## ScInN2 [P3m1, trigonal], P = 12 GPa
PET-OMat-S (machine-learned potential) results
κl,avg (300 K): 38.75 W/m·K
κL perpendicular to c at 300 K: 32.91 W/m·K
κL along the c axis at 300 K: 50.43 W/m·K
mean κ_lat of the monoisotopic crystal at T = 300 K: 38.84 W/m·K

## rutile ZnF2
PET-MAD-S 1.6 (machine-learned potential) results
κl,avg (300 K): 7.276 W/m·K
κL perpendicular to c at 300 K: 6.483 W/m·K
κL along the c axis at 300 K: 8.861 W/m·K
mean κ_lat of the monoisotopic crystal at T = 300 K: 7.351 W/m·K

## Cu2ZnPbSe4 [I-42m, tetragonal]
r2SCAN results
remark: doubtful; metallic, and in good metals electrons carry most of the heat; the lattice part leaves out scattering by electrons, so may be too high
κl,avg (300 K): 5.372 W/m·K
κL perpendicular to c at 300 K: 5.595 W/m·K
κL along the c axis at 300 K: 4.927 W/m·K
mean κ_lat of the monoisotopic crystal at T = 300 K: 5.417 W/m·K

## Mg3Zn2O5 [Immm]
r2SCAN results
κl,avg (300 K): 13.49 W/m·K
mean κ_lat of the monoisotopic crystal at T = 300 K: 13.76 W/m·K

## InGaAl2Sb4 [P-42m]
PET-OMat-S+D3(BJ) (machine-learned potential) results
remark: doubtful
κl,avg (300 K): 13.32 W/m·K
κL perpendicular to c at 300 K: 13.42 W/m·K
κL along the c axis at 300 K: 13.11 W/m·K
mean κ_lat of the monoisotopic crystal at T = 300 K: 13.43 W/m·K

## LiNbPtZn [F-43m]
r2SCAN results
κl,avg (300 K): 15.60 W/m·K
mean κ_lat of the monoisotopic crystal at T = 300 K: 16.39 W/m·K

## Al4Sb3As [P-43m, cubic]
PET-OMat-S+D3(BJ) (machine-learned potential) results
κl,avg (300 K): 31.58 W/m·K
mean κ_lat of the monoisotopic crystal at T = 300 K: 32.16 W/m·K

## MgTe [R3m, rhombohedral], +1% equibiaxial strain in (0001)
PET-OMat-S (machine-learned potential) results
κl,avg (300 K): 11.67 W/m·K
κL perpendicular to c at 300 K: 11.90 W/m·K
κL along the c axis at 300 K: 11.22 W/m·K
mean κ_lat of the monoisotopic crystal at T = 300 K: 12.16 W/m·K

## B3PAsSb [Imm2, orthorhombic], P = 9 GPa
PET-MAD-S 1.6 (machine-learned potential) results
κl,avg (300 K): 225.8 W/m·K
mean κ_lat of the monoisotopic crystal at T = 300 K: 265.6 W/m·K

## GaB2NAs2 [P3m1, trigonal]
PET-OMAD-S (machine-learned potential) results
κl,avg (300 K): 102.7 W/m·K
κL perpendicular to c at 300 K: 115.4 W/m·K
κL along the c axis at 300 K: 77.45 W/m·K
mean κ_lat of the monoisotopic crystal at T = 300 K: 111.1 W/m·K

## rock-salt MgSe [Fm-3m, cubic], -2.25% [111] uniaxial strain
PET-MAD-S 1.6 (machine-learned potential) results
κl,avg (300 K): 11.03 W/m·K
κL perpendicular to c at 300 K: 10.59 W/m·K
κL along the c axis at 300 K: 11.91 W/m·K
mean κ_lat of the monoisotopic crystal at T = 300 K: 11.37 W/m·K

## SiSn [P63mc, hexagonal]
PET-MAD-S 1.6+D3(BJ) (machine-learned potential) results
κl,avg (300 K): 58.15 W/m·K
κL perpendicular to c at 300 K: 57.65 W/m·K
κL along the c axis at 300 K: 59.17 W/m·K
mean κ_lat of the monoisotopic crystal at T = 300 K: 66.85 W/m·K

## AgP2 [P21/c, monoclinic], -1% equibiaxial strain in (100)
PET-OMat-S (machine-learned potential) results
κl,avg (300 K): 0.957 W/m·K
mean κ_lat of the monoisotopic crystal at T = 300 K: 0.957 W/m·K
lab value: unstrained AgP2 (P21/c): thermal conductivity = 1.2 W/(m K) (polycrystal, 295 K, less the electrons' part, lattice part of the measured thermal conductivity)

## Ca3S2Se [P-3m1, trigonal], -1.2% equibiaxial strain in (10-10)
PET-MAD-S 1.6 (machine-learned potential) results
κl,avg (300 K): 9.412 W/m·K
κL perpendicular to c at 300 K: 9.987 W/m·K
κL along the c axis at 300 K: 8.260 W/m·K
mean κ_lat of the monoisotopic crystal at T = 300 K: 9.886 W/m·K

## ScAlN2 [P-4m2, tetragonal], +2% equibiaxial strain in (001)
PET-OMat-S+D3(BJ) (machine-learned potential) results
κl,avg (300 K): 79.62 W/m·K
κL perpendicular to c at 300 K: 91.74 W/m·K
κL along the c axis at 300 K: 55.39 W/m·K
mean κ_lat of the monoisotopic crystal at T = 300 K: 79.68 W/m·K

## GeSi5 [P3m1]
PET-MAD-S 1.6 (machine-learned potential) results
κl,avg (300 K): 70.22 W/m·K
κL perpendicular to c at 300 K: 80.58 W/m·K
κL along the c axis at 300 K: 49.51 W/m·K
mean κ_lat of the monoisotopic crystal at T = 300 K: 79.47 W/m·K

## kesterite Cu2ZnSnS4, -1.5% [001] uniaxial strain
PET-OMat-S+D3(BJ) (machine-learned potential) results
κl,avg (300 K): 9.786 W/m·K
κL perpendicular to c at 300 K: 9.792 W/m·K
κL along the c axis at 300 K: 9.775 W/m·K
mean κ_lat of the monoisotopic crystal at T = 300 K: 9.958 W/m·K
lab value: unstrained Cu2ZnSnS4 (I-4): thermal conductivity = 4.72 W/(m K) (300 K), thermal conductivity = 5.1 W/(m K) (single crystal, 295 K, 3-omega method)

## Al6BAs7 [R3m]
r2SCAN results
remark: doubtful: two programs disagree under PBEsol
κl,avg (300 K): 24.22 W/m·K
κL along the c axis at 300 K: 21.18 W/m·K
mean κ_lat of the monoisotopic crystal at T = 300 K: 24.24 W/m·K

## AgAlSe2 [P-4m2, tetragonal]
PET-OMAD-S (machine-learned potential) results
κl,avg (300 K): 1.760 W/m·K
κL perpendicular to c at 300 K: 2.047 W/m·K
κL along the c axis at 300 K: 1.186 W/m·K
mean κ_lat of the monoisotopic crystal at T = 300 K: 1.770 W/m·K

## Zn2SnGeN4 [I-4, tetragonal], +1% [001] uniaxial strain
PET-OMat-S+D3(BJ) (machine-learned potential) results
κl,avg (300 K): 41.55 W/m·K
κL perpendicular to c at 300 K: 40.88 W/m·K
κL along the c axis at 300 K: 42.87 W/m·K
mean κ_lat of the monoisotopic crystal at T = 300 K: 45.19 W/m·K

## LiCuO [I4/mmm, tetragonal]
PET-OMAD-S (machine-learned potential) results
κl,avg (300 K): 6.032 W/m·K
κL perpendicular to c at 300 K: 6.575 W/m·K
κL along the c axis at 300 K: 4.948 W/m·K
mean κ_lat of the monoisotopic crystal at T = 300 K: 6.100 W/m·K

## KLiSe [P4/nmm, tetragonal], P = 3 GPa
PET-OMat-S+D3(BJ) (machine-learned potential) results
κl,avg (300 K): 6.894 W/m·K
κL perpendicular to c at 300 K: 8.281 W/m·K
κL along the c axis at 300 K: 4.119 W/m·K
mean κ_lat of the monoisotopic crystal at T = 300 K: 7.502 W/m·K

## Zn5SSe4 [R3m, rhombohedral]
PET-OMAD-S (machine-learned potential) results
κl,avg (300 K): 14.11 W/m·K
κL perpendicular to c at 300 K: 15.18 W/m·K
κL along the c axis at 300 K: 11.97 W/m·K
mean κ_lat of the monoisotopic crystal at T = 300 K: 14.65 W/m·K

## Ca2Si [Fm-3m, cubic]
PBEsol results
κl,avg (300 K): 7.703 W/m·K
mean κ_lat of the monoisotopic crystal at T = 300 K: 7.856 W/m·K

## scheelite-type YVO4
PET-OMAD-S (machine-learned potential) results
κl,avg (300 K): 6.560 W/m·K
κL perpendicular to c at 300 K: 7.183 W/m·K
κL along the c axis at 300 K: 5.315 W/m·K
mean κ_lat of the monoisotopic crystal at T = 300 K: 6.564 W/m·K
lab value: YVO4 (I41/amd): thermal conductivity = 12.1 W/(m K) (along c, 295 K, quasi-one-dimensional flash method), thermal conductivity = 8.9 W/(m K) (in the basal plane, 295 K, quasi-one-dimensional flash method)

## In3AlSb4 [P-4m2, tetragonal]
PET-OMat-S (machine-learned potential) results
κl,avg (300 K): 8.795 W/m·K
κL perpendicular to c at 300 K: 9.390 W/m·K
κL along the c axis at 300 K: 7.605 W/m·K
mean κ_lat of the monoisotopic crystal at T = 300 K: 8.838 W/m·K

## BeGeN2 [I-42d], +0.8% biaxial strain in the (100) plane
PET-MAD-S 1.6 (machine-learned potential) results
κl,avg (300 K): 73.15 W/m·K
κL perpendicular to c at 300 K: 71.53 W/m·K
κL along the c axis at 300 K: 76.37 W/m·K
mean κ_lat of the monoisotopic crystal at T = 300 K: 87.63 W/m·K

## SnGeO4 [I-4m2, tetragonal], +2% equibiaxial strain in (001)
PET-OMAD-S (machine-learned potential) results
κl,avg (300 K): 7.204 W/m·K
κL perpendicular to c at 300 K: 7.070 W/m·K
κL along the c axis at 300 K: 7.471 W/m·K
mean κ_lat of the monoisotopic crystal at T = 300 K: 7.263 W/m·K

## spinel GeSi2N4, P = 2.5 GPa
PET-OMat-S (machine-learned potential) results
κl,avg (300 K): 78.76 W/m·K
mean κ_lat of the monoisotopic crystal at T = 300 K: 86.77 W/m·K

## Li2TiF6 [P-31m, trigonal]
PBEsol results
remark: doubtful: two programs disagree under PBEsol
κl,avg (300 K): 3.317 W/m·K
κL perpendicular to c at 300 K: 2.783 W/m·K
κL along the c axis at 300 K: 4.385 W/m·K
mean κ_lat of the monoisotopic crystal at T = 300 K: 3.328 W/m·K

## B2AsP [P3m1, trigonal], 3/3 SL
PBEsol results
κl,avg (300 K): 298.7 W/m·K
κL perpendicular to c at 300 K: 395.1 W/m·K
κL along the c axis at 300 K: 106.0 W/m·K
mean κ_lat of the monoisotopic crystal at T = 300 K: 323.1 W/m·K

## Mg3ZnO4 [Imm2, orthorhombic]
PBEsol results
remark: doubtful: two programs disagree under PBEsol
κl,avg (300 K): 23.87 W/m·K
mean κ_lat of the monoisotopic crystal at T = 300 K: 24.63 W/m·K